Calculations on hafnium zirconium tin oxide (HfZrSn2O8) (space group C2) with AK13 yield a hole mass (harmonic mean over directions) of 2.390 m_e. With GAM, we obtain for HfAuAl (space group P-6m2) a resistivity times mean free path, ρλ (in the basal plane) of 17.12 10⁻¹⁶ Ω m² and a resistivity times mean free path, ρλ (along c) of 9.891 10⁻¹⁶ Ω m². Calculations on AgInSb (space group P4/nmm) with MACE-MPA-0 (machine-learned potential) yield an elastic constant C11 of 44.80 GPa, an elastic constant C12 of 54.26 GPa, an elastic constant C13 of 36.51 GPa, an elastic constant C33 of 62.34 GPa and an elastic constant C44 of -18.51 GPa. With GGA-PBEsol, we obtain for zirconium platinum silicide (Zr2PtSi2) (space group Immm) a density of states within about 0.4 eV of the Fermi level of 0.550 states/eV per atom. With SevenNet-0 (machine-learned potential), we obtain for barium lanthanum ruthenium oxide (Ba2LaRuO6) (space group R-3) (+0.75% biaxial strain in the (0001) plane) (remark: not the ground state) a volume of 16 Å³ per atom. Experiment gives unstrained Ba2LaRuO6 (P-1) a volume of 15.59 Å³/atom (diffraction). Calculations on LaRu2SiAs (space group I4mm) (at 4 GPa) with GGA-PBEsol yield a density of states within about 0.2 eV of the Fermi level of 0.442 states/eV per atom. With HSE, we obtain for CSi7 (space group P-4m2) (remark: doubtful) a calculated smallest direct gap of 0.272 eV. With DFT-LDA, we obtain for BaNi2Cd intermetallic (space group R-3m) (on the lattice of BaRh2Cd) a density of states within about 0.2 eV of the Fermi level of 0.703 states/eV per atom and a mean Fermi velocity of 4.423 10⁵ m/s. Calculations on RbAsF4 (space group C2) with WC yield a calculated band gap of 4.7 eV. With HSE, we obtain for Al3BP3Sb (space group P3m1) (at 4 GPa) a lowest optical phonon at the zone centre (negative if imaginary) of 41.44 cm⁻¹. With LDA (VWN), we obtain for nickel copper silicide (Ni2CuSi) (space group I4/mmm) a density of states within about 0.2 eV of the Fermi level of 0.530 states/eV per atom and a mean Fermi velocity of 5.100 10⁵ m/s. Calculations on HgZnSeS (space group Cc) (-1.2% uniaxial strain along [010]) with DSH yield a calculated band gap of 1.6 eV.